crystal & space group & system & theory & remark & result & experiment \\
\hline
HfSiC$_2$ & P3m1 & - & AM05 & - & calculated bandgap 0.67 eV & - \\
Pd & Fm-3m & - & SCAN & - & D(E) averaged from about 0.2 eV below to about 0.2 eV above E$_F$ 2.038 states/eV per atom; average Fermi velocity 2.959 10⁵ m/s & - \\
HfSiO4 & Imm2 & at 7.5 GPa & r2SCAN meta-GGA & - & a-axis lattice constant 5.688 angstrom; b 7.894 angstrom; lattice parameter c 9.317 angstrom; mass density 4.296 g/cc; average nearest-neighbour interatomic distance 1.673 angstrom; mean distance d$_{avg}$ of the 4 nearest atoms from the Hf site 1.917 angstrom & HfSiO4 (tetragonal, I41/amd) at ambient pressure: density 7 g/cm³ (298 K) \\
YAH (yttrium orthoaluminate) & - & - & MS2 & doubtful: it includes the strain energy of another functional's geometry & ΔE relative to R$\bar{3}$c 84.89 meV atom⁻¹ & - \\
rutile vanadium dioxide & - & +1.6% biaxial strain in the (100) plane & GGA-PBEsol & - & lattice parameter c 2.851 angstrom; mass density 4.708 g/cc; average nearest-neighbour interatomic distance 1.917 angstrom; d$_{min}$(O–first shell) 1.917 angstrom; longest O bond length in the first coordination shell 1.924 angstrom; lattice strain Δd/d$_0$ of the (100) planes -2.008 % & unstrained VO2 (tetragonal VO2(R), P42/mnm): a = 4.554, c = 2.856 Å (above the 68 C transition); unstrained VO2 (tetragonal, P42/mnm): density 4.65 g/cm³ (theoretical density) \\
Mn-Fe-Ni compound MnFe$_3$Ni$_4$ & P2/m & -1.5% biaxial strain in the (001) plane & CHGNet 0.3.0 (machine-learned potential) & - & volume per atom 11.0 Å^3/atom & - \\
Na$_2$Mg$_2$CS & P4mm & - & GGA-PBEsol & - & electron effective mass m* 0.17 m_e & - \\
LiNbO2 & P63/mmc & +2% biaxial strain in the (11-20) plane & GW (G₀W₀@PBE) & - & calculated E$_g$ (direct) 2.246 eV & - \\
Mg-Tl-In compound Mg$_{10}$TlIn & C2 & - & PET-MAD-S 1.6 (machine-learned potential) & without LO-TO splitting & maximum zone-center phonon frequency (no LO-TO splitting) 255 1/cm & - \\
Sr$_2$ScNbO$_6$ (strontium scandium niobium oxide) & I4/m & +1.5% uniaxial strain along [100] & MACE-MPA-0+D3(BJ) (machine-learned potential) & - & elastic strain energy 1.819 meV atom⁻¹; uniaxial normal stress (compression negative) 2.909 GPa & - \\
Cs2Pb2Cl3I3 & P-4m2 & - & HSE06 hybrid DFT & - & calculated E$_g$ (direct) 2.599 eV & - \\
rock-salt tin selenide & - & - & GGA-PBE & - & volume per atom 27.7 Å^3/atom & volume 27.27 Å³/atom (diffraction) \\
V$_3$InN$_4$ (vanadium indium nitride) & Pm$\bar{3}$m & - & GGA-PBEsol & not the ground state & calculated bandgap 0.00 eV & - \\
SnGeSb4Se8 & P1 & - & PBE+D3 & doubtful: the gap is so narrow that the bands may be crossed or inverted & calculated bandgap 0.10 eV & - \\
SiSbAsO7 & P63 & at 20 GPa & HSE06@PBE & - & calculated E$_g$ (direct) 4.002 eV & - \\
MoGeSi & I4mm & - & PW91 & - & calculated bandgap 0.00 eV & - \\
GeSb2Se4 & - & sheet & HSE06@PBE & - & calculated bandgap 0.50 eV & - \\
In$_2$BP$_2$As & Imm2 & - & GGA-PBE & - & directionally averaged hole effective mass (harmonic mean) 0.134 m_e & - \\
PdIrSi2 & Pmm2 & - & GGA-PBEsol & - & mass density 10.78 g/cc; average nearest-neighbour interatomic distance 2.448 angstrom; a-axis lattice constant 2.980 angstrom; b 3.624 angstrom; lattice parameter c 15.18 angstrom; mean distance d$_{avg}$ of the 10 nearest atoms from the Ir site 2.684 angstrom & - \\
Ti3AlC2 & P63/mmc & +1% uniaxial strain along [11-20] & DFT-LDA & - & D(E) averaged from about 0.4 eV below to about 0.4 eV above E$_F$ 0.327 states/eV per atom & - \\
Ga$_5$AlN$_6$ (gallium aluminum nitride) & P31m & - & GGA-PBE & - & calculated E$_g$ (direct) 2.320 eV & - \\
Hf3Zr3Al2N2 & Amm2 & +1.2% biaxial strain in the (100) plane & GGA-PBEsol & - & longest N bond length in the first coordination shell 2.277 angstrom; lattice strain Δd/d$_0$ of the (100) planes -0.820 % & - \\
VSbO$_5$ & Amm2 & - & MACE-MPA-0 (machine-learned potential) & - & lowest optical-branch frequency at the BZ center (negative for an imaginary mode) -440.0 1/cm & - \\
PbLa$_2$TiO$_6$ (lead lanthanum titanium oxide) & R$\bar{3}$ & - & PBE+U & doubtful & directionally averaged hole effective mass (harmonic mean) 0.923 m_e & - \\
In$_3$P$_2$As & I$\bar{4}$m2 & - & r2SCAN meta-GGA & - & E$_f$ -0.38 eV/atom & - \\
ordered NiGe$_{0.5}$Si$_{0.5}$ & Pmm2 & +0.8% uniaxial strain along [001] & GGA-PBEsol & - & volume per atom 12.1 Å^3/atom & - \\
Mo$_4$S$_4$SeTe$_3$ & Pm & +1% biaxial strain in the (001) plane & PBE+D3(BJ) & - & electron effective mass m* 0.68 m_e & - \\
Ga$_4$PAsSb$_2$ & Pm & - & SevenNet-l3i5 (machine-learned potential) & - & volume per atom 25.6 Å^3/atom & - \\
gallium phosphide & P6$_3$mc & on the lattice of InP & GGA-PBE & - & average nearest-neighbour interatomic distance 2.577 angstrom; mean distance d$_{avg}$ of the 4 nearest atoms from the Ga site 2.580 angstrom & - \\
TaWS$_4$ (tantalum tungsten sulfide) & P$\bar{6}$m2 & - & PBE+D3(BJ) & - & E$_f$ -1.06 eV/atom & - \\
Mg$_4$SnGeSi$_2$N$_8$ & P1 & -1% uniaxial strain along [001] & HSE06+D3(BJ) & - & calculated E$_g$ (direct) 4.245 eV & - \\
ScNbCo$_2$Sb$_2$ (scandium niobium cobalt antimonide) & R3m & - & PET-OMat-S (machine-learned potential) & - & E$_f$ -0.59 eV/atom & - \\